DFT results

[a Pourbaix diagram (r2SCAN, with tabulated energies of ions and oxides)] Sn2O3 (R-3), pH: 7: aqueous decomposition free energy ΔG_pbx at 1.23 V and pH 7 = 0.60 eV/atom, dissolved plus gaseous atom fraction on an O- and H-free basis (pH = 7, E = 1.23 V) = 0.00 %, volume of O-bearing solid corrosion products normalized to the volume of material consumed (pH 7, 1.23 V) = 0.8
[a Pourbaix diagram (r2SCAN, with tabulated energies of ions and oxides)] HfVP (Pnma), pH: 7: aqueous decomposition free energy ΔG_pbx at 1.23 V and pH 7 = 8.06 eV/atom, dissolved plus gaseous atom fraction on an O- and H-free basis (pH = 7, E = 1.23 V) = 67 %, volume of O-bearing solid corrosion products normalized to the volume of material consumed (pH 7, 1.23 V) = 0.8
[a Pourbaix diagram (r2SCAN, with tabulated energies of ions and oxides)] Sc₄ZnS₂ (Cmcm), pH: 7: aqueous decomposition free energy ΔG_pbx at 1.23 V and pH 7 = 6.39 eV/atom, dissolved plus gaseous atom fraction on an O- and H-free basis (pH = 7, E = 1.23 V) = 43 %, volume of O-bearing solid corrosion products normalized to the volume of material consumed (pH 7, 1.23 V) = 0.9
[a Pourbaix diagram (r2SCAN, with tabulated energies of ions and oxides)] C11b FeAl₂, pH: 7: aqueous decomposition free energy ΔG_pbx at 1.23 V and pH 7 = 6.52 eV/atom, dissolved plus gaseous atom fraction on an O- and H-free basis (pH = 7, E = 1.23 V) = 0.00 %, volume of O-bearing solid corrosion products normalized to the volume of material consumed (pH 7, 1.23 V) = 3.1
[a Pourbaix diagram (r2SCAN+rVV10, with tabulated energies of ions and oxides)] CaY₂O₂ (I4/mmm), pH: 7: aqueous decomposition free energy ΔG_pbx at 1.23 V and pH 7 = 3.07 eV/atom, dissolved plus gaseous atom fraction on an O- and H-free basis (pH = 7, E = 1.23 V) = 100 %, volume of O-bearing solid corrosion products normalized to the volume of material consumed (pH 7, 1.23 V) = 0.0
[a Pourbaix diagram (r2SCAN, with tabulated energies of ions and oxides)] Sc₂ZrN₃ (Immm), pH: 7: aqueous decomposition free energy ΔG_pbx at 1.23 V and pH 7 = 3.39 eV/atom, dissolved plus gaseous atom fraction on an O- and H-free basis (pH = 7, E = 1.23 V) = 50 %, volume of O-bearing solid corrosion products normalized to the volume of material consumed (pH 7, 1.23 V) = 1.4
[a Pourbaix diagram (r2SCAN, with tabulated energies of ions and oxides)] Fe₂Co₃ (I4/mmm), pH: 7: aqueous decomposition free energy ΔG_pbx at 1.23 V and pH 7 = 3.03 eV/atom, dissolved plus gaseous atom fraction on an O- and H-free basis (pH = 7, E = 1.23 V) = 0.00 %, volume of O-bearing solid corrosion products normalized to the volume of material consumed (pH 7, 1.23 V) = 2.5
[a Pourbaix diagram (r2SCAN, with tabulated energies of ions and oxides)] Nb₅Si₃B (P6₃/mcm), pH: 7: aqueous decomposition free energy ΔG_pbx at 1.23 V and pH 7 = 8.08 eV/atom, dissolved plus gaseous atom fraction on an O- and H-free basis (pH = 7, E = 1.23 V) = 44 %, volume of O-bearing solid corrosion products normalized to the volume of material consumed (pH 7, 1.23 V) = 1.6
[a Pourbaix diagram (r2SCAN, with tabulated energies of ions and oxides)] Li₂AuSn (F4̄3m), pH: 7: aqueous decomposition free energy ΔG_pbx at 1.23 V and pH 7 = 2.89 eV/atom, dissolved plus gaseous atom fraction on an O- and H-free basis (pH = 7, E = 1.23 V) = 50 %, volume of O-bearing solid corrosion products normalized to the volume of material consumed (pH 7, 1.23 V) = 0.5
[a Pourbaix diagram (r2SCAN, with tabulated energies of ions and oxides)] HfTa₃C₄ (Cmmm), pH: 7: aqueous decomposition free energy ΔG_pbx at 1.23 V and pH 7 = 6.52 eV/atom, dissolved plus gaseous atom fraction on an O- and H-free basis (pH = 7, E = 1.23 V) = 50 %, volume of O-bearing solid corrosion products normalized to the volume of material consumed (pH 7, 1.23 V) = 1.8